First-principles data

Q: What does r²SCAN give for the (130) surface of ZnTa2O6 [Pbcn]?
A: The surface energy is 1.21 J/m².

Task: estimate the r2SCANh result for AlReO4 [C2/m].
Answer: volume 9.7 Å³ per atom

Q: What does r2SCAN+U give for Rb₂Ni₂C₆O₁₅ [R3̄c]?
A: The volume is 13.7 Å³ per atom.

Q: What does r²SCAN give for Hf₅In₂B₈ [P6̄m2]?
A: The net magnetic moment is 0.00 μB per atom.

Task: estimate the HSE06 result for CaB₂O₄ [P2₁].
Answer: net magnetic moment 0.00 μB per atom

Q: What does HSE06+D3 give for I-Cu₂WS₄ [I4̄2m]?
A: The theoretical least direct gap is 2.66 eV, the theoretical band gap with spin-orbit coupling is 2.24 eV, the density is 5.17 g/cm³ and the energy above competing phases is 112 meV/atom.
When it is measured, the optical gap is 2.1 eV (roughly, at an unstated temperature, by diffuse reflectance, on a powder).

Task: estimate the the study of doping limits (r2SCAN, against HSE06's band edges) result for HgSc₂HfS₆ [Imma].
Answer: n-type doping limit below the conduction-band bottom 0.05 eV, p-type doping limit above the valence-band top 1.16 eV and lower doping limit 0.05 eV

Q: What does HSE06 give for ordered Cd₀.₀₅Zn₀.₉₅SnN₂ [P1]?
A: The net magnetic moment is 0.00 μB per atom.

Q: What does r²SCAN give for a neutral O vacancy defect (Vac_O) in GaAs₂O₆ [P6₃]?
A: The change of the net moment by a vacancy is 0.00 μB.

Q: What does r²SCAN give for BaZn(PO4)F [P21/c]?
A: The shear modulus is 28 GPa and the Young's modulus is 71 GPa.

Q: What does r2SCAN+rVV10 give for Na2CdTiSe4 [Pc]?
A: The volume is 29.0 Å³ per atom.

Q: What does r²SCAN give for AlF₃ [R3̄]?
A: The shear modulus is 25 GPa and the Young's modulus is 61 GPa.

Task: estimate the r2SCAN+rVV10 result for Sc₂Te₃ [R3̄m].
Answer: net magnetic moment 0.00 μB per atom

Task: estimate the r2SCAN+rVV10 result for sylvanite (AgAuTe₄).
Answer: volume 28.4 Å³ per atom
In the lab, it shows a volume of 27.76 Å³/atom (diffraction).

Task: estimate the r²SCAN result for Co₃Ga₂Ge₂ [Cmmm].
Answer: net magnetic moment 0.10 μB per atom

Task: estimate the r²SCAN result for ordered ThMg₀.₅Zn₀.₅AsN [P4̄m2].
Answer: formation energy -1.42 eV per atom